Simulation summary

Within HSE, Hg2CdZnTe4 in I-42m is found to have a computed lowest direct bandgap of 0.84 eV and a computed energy gap including spin-orbit interaction of 0.54 eV. Na2HfMoO6 in P-31c (element: O) was studied in r²SCAN, where its surface V_O formation energy equals 4.66 eV. Within RPBE against the same mixture relaxed again, K2Ba5F12 in R-3m (compare: mixture) is found to have an energy above the competing-phase mixture (RPBE) of 18 meV/atom. A Ca dopant on a Li site (Ca_Li) in LiDyOF2 in Cmcm was studied in the study of a defect in HSE06 (with r2SCAN's lattice and size correction) (remark: 4f levels left out), where its depth of the defect donor level from the conduction band edge (HSE06 hybrid functional) equals 1.33 eV, its defect acceptor charge transition level (CTL) relative to EV from the HSE06 hybrid functional equals 6.03 eV and its HSE06-calculated depth ΔE of the deepest defect level from the closer of Ec and Ev equals 1.33 eV. Fe2Pd2Pt in I4/mmm was studied in r²SCAN, where its magnetic moment equals 1.47 μB per atom. Sc2TiTa2Si4 in Pnma was studied in r²SCAN, where its average energy of a set of vacancies equals 2.65 eV. Within HSE06, as a correction to r2SCAN, Cs2MgO2(110) in Ibam is found to have a HSE06 E_vac − E_VBM at the most stable surface of 2.23 eV and a HSE06 electron affinity of -1.05 eV. Within HSE, ScCl3 in P63/mmc is found to have a computed E_gap of 4.15 eV. Within HISS, CaZnOS in P63mc is found to have a band gap calculated with HISS of 4.65 eV and a computed excess of the smallest direct bandgap over the fundamental bandgap at the HISS level of 0.00 eV. In the lab, CaZnOS (P63mc) shows an optical gap of 4.5 eV (the peak of the host exciton's band, not its onset, at 10 K, by luminescence excitation spectroscopy, on a powder). Within r²SCAN, Sr7GeN6 in Pbcn is found to have a formation energy of -0.76 eV per atom. Within r2SCAN+rVV10, SrBi2O4 in C2/m (orbitals: Bi O Sr) is found to have a Sr d character at the conduction band minimum of the free-standing monolayer of 2 %. Within HSE, SrAl2Si4S12 in P4/mcc is found to have a computed E_gap of 4.03 eV. BeZnGe2As4(211) in P-42c was studied in r²SCAN, where its surface formation energy equals 0.86 J m-2. Within GGA-PBEsol, Ti3Se4Br2 in C2/m is found to have a formation energy of -1.17 eV per atom. The (21-37) surface of Ti3Nb2Ru2 in R-3m was studied in r²SCAN, where its vacuum work function equals 3.71 eV. Within r²SCAN, ScNi4Ge2(211) in P42/mnm (treated as non-magnetic) is found to have a surface formation energy of 1.68 J m-2. Within HSE, Th13O14Te12 in P4/nmm is found to have a computed lowest direct bandgap of 0.90 eV. Within r2SCAN+rVV10, B2S2O9 in C2 is found to have a magnetic moment of 0.00 μB per atom. Within r2SCAN+U, BiFeO3 in Pcca is found to have a formation energy of -1.52 eV per atom. Within r²SCAN, interstitial H in Tc5Si3 in I4/mcm is found to have a H–host binding energy for a single guest atom of -0.73 eV, a ΔV on adding one H atom of 3.5 Å^3 and a H-induced change in net cell magnetic moment (one atom added) of 0.00 Bohr magnetons. Within r²SCAN, ScFeCo(112) in Imma is found to have a surface formation energy of 2.25 J m-2. Within G0W0 from r2SCAN, before the exciton, Na5NdO4 in Immm (remark: 4f levels left out) is found to have a computed G0W0 band gap without excitonic effects of 4.27 eV. RbInTe2 in I4/mcm was studied in r2SCAN+rVV10, where its shear modulus of elasticity equals 13 GPa and its E-modulus equals 32 GPa. Within HSE, PaTcTe6SO16(SO4)3 in P1 is found to have a computed E_gap of 2.67 eV.